According to r²SCAN, LiCu3TiTe4 in P-43m has a minimum site-exchange energy of two unlike atoms of 0.58 eV.
According to r²SCAN, Fe2AlO6 in P321 has a K0 of 200 GPa.
According to r²SCAN, Lu7Nb8MoC16 in P-1 has a shear modulus of 179 GPa and a modulus of elasticity in tension of 427 GPa.
According to RPBE, the Nb3Te4 (10-10) surface in P63/m (slab: large) has a RPBE ΔE_ads(*H) of -0.87 eV, a RPBE ΔE_ads(*N) of -1.66 eV and a RPBE adsorption energy difference E_ads(H) − E_ads(N) of 0.792 eV.
According to the study of a defect (r²SCAN+rVV10, against HSE06's band edges), germanium at the selenium position in Mg2TeSe in R3m has a defect formation energy at mid-gap under the most favorable growth conditions of 2.40 eV.
Measurements on FeSn (hexagonal kagome (alternating Fe3Sn and Sn2 layers), P6/mmm) find a work function of 4.1 eV (film, (0001) face, secondary electron cut-off photoemission). According to r²SCAN, for its lowest face, kagome FeSn in P6/mmm has a γs of 1.02 J/m2 and a work function Φ of 4.62 eV.
At the r²SCAN level, Cs3Mg2Cl7 in I4/mmm shows a clamped-ion dielectric permittivity ε(∞) of 2.73.
According to r²SCAN, Y3MgRu2 in P4/mmm has a shear modulus of 34 GPa and a modulus of elasticity in tension of 88 GPa.